First-principles data

crystal, symmetry, case, theory, remark, result, expt.
B2 rhodium aluminide, "Pm-3m, cubic", -3% (110) biaxial strain, LDA, -, density of states N(E) averaged over approximately E_F ± 0.2 eV 0.301 states/eV per atom; average Fermi velocity 5.236 10⁵ m/s; strain energy 33.95 meV per atom; average in-plane stress (σ_xx + σ_yy)/2 (tensile > 0) -15.07 GPa, -
trigonal Bi2Eu3, "P-3m1, trigonal", -, PBEsol+D3(BJ)+U+SOC, -, density of states N(E) averaged over approximately E_F ± 0.2 eV 0.069 states/eV per atom; maximum local spin moment 6.730 μ_B; maximum on-site orbital magnetic moment (absolute value) 0.021 μ_B, -
orthorhombic Nb5Sn, "Cmmm, orthorhombic", -, r²SCAN, -, density of states N(E) averaged over approximately E_F ± 0.2 eV 0.811 states/eV per atom, -
cubic MnOZr3, "Pm-3m, cubic", -, PBEsol+SOC, -, density of states N(E) averaged over approximately E_F ± 0.2 eV 0.927 states/eV per atom; maximum local spin moment 3.354 μ_B; maximum on-site orbital magnetic moment (absolute value) 0.007 μ_B, -
Mo2SiGe3, Cm, -, r²SCAN, "doubtful: the average over energy may be far from the value at the Fermi level itself, and can even change the other way", density of states N(E) averaged over approximately E_F ± 0.2 eV 0.114 states/eV per atom, -
hexagonal AgZnZr, "P-6m2, hexagonal", -, r²SCAN-L, -, density of states N(E) averaged over approximately E_F ± 0.2 eV 0.581 states/eV per atom; average Fermi velocity 3.987 10⁵ m/s, -
cubic Ir4PtTi, "F-43m, cubic", -, r²SCAN+rVV10, -, density of states N(E) averaged over approximately E_F ± 0.2 eV 1.243 states/eV per atom, -
orthorhombic CuMg2O4Zn, "Pmm2, orthorhombic", -, r²SCAN+rVV10, -, density of states N(E) averaged over approximately E_F ± 0.2 eV 0.095 states/eV per atom, -
FeAl, Imma, +2% biaxial strain in the (001) plane, HSE, doubtful: it relaxed to a cell whose proportions differ from the given one's by over 8%, density of states N(E) averaged over approximately E_F ± 0.2 eV 0.303 states/eV per atom; degree of spin polarisation around E_F -47.21 %; maximum local spin moment 2.879 μ_B; strain energy 6.499 meV per atom; average in-plane stress (σ_xx + σ_yy)/2 (tensile > 0) 3.587 GPa, unstrained FeAl (Pm-3m): ordered moment 0 μB (for Fe)
hexagonal Hf2NZn, "P63/mmc, hexagonal", -, AM05, -, density of states N(E) averaged over approximately E_F ± 0.2 eV 0.390 states/eV per atom, -
tetragonal CoPt2Sn, "P4/mmm, tetragonal", -, r²SCAN, not the ground state, density of states N(E) averaged over approximately E_F ± 0.2 eV 0.395 states/eV per atom; average Fermi velocity 4.815 10⁵ m/s; degree of spin polarisation around E_F -22.11 %; maximum local spin moment 1.932 μ_B, -
hexagonal Al3CoIrNiZr3, "P-6, hexagonal", -, r²SCAN, -, density of states N(E) averaged over approximately E_F ± 0.2 eV 0.476 states/eV per atom, -
PdMgSn, F-43m, -, HSE03, -, density of states N(E) averaged over approximately E_F ± 0.2 eV 0.385 states/eV per atom; average Fermi velocity 11.13 10⁵ m/s; VRH shear modulus G 28.33 GPa; aggregate Young's modulus Y (VRH) 76.30 GPa; elastic stiffness constant C11 120.8 GPa; elastic stiffness constant C12 63.97 GPa, -
tetragonal niobium subcarbide, "P42/mnm, tetragonal", -, SCAN, -, density of states N(E) averaged over approximately E_F ± 0.2 eV 0.511 states/eV per atom, -
tetragonal CaPPt3, "I4mm, tetragonal", -, WC, -, density of states N(E) averaged over approximately E_F ± 0.2 eV 0.589 states/eV per atom, -
tetragonal CaIr2Zr, "P4/mmm, tetragonal", "under biaxial strain of -4.5% in the (001) plane, other dimensions fixed", HSE, -, density of states N(E) averaged over approximately E_F ± 0.2 eV 0.252 states/eV per atom; strain energy 85.07 meV per atom; average in-plane stress (σ_xx + σ_yy)/2 (tensile > 0) -17.83 GPa, -